Compound; Symmetry; System; Functional; Cell volume per atom [A^3/atom]; observed
rhombohedral Al2O3STl2; R-3m; -; DFT (LDA); 18.9; -
cubic Sb; Pm-3m; -; DFT-PBE; 29.9; volume = 31.55 Å³/atom (diffraction)
tetragonal Ge2HfO6Zr; P4/mmm; -; DFT-PBE; 13.9; -
monoclinic GeNi4Si3; Pm; biaxial ε_∥ = -1.2%, (010) plane; DFT-PBE; 12.6; -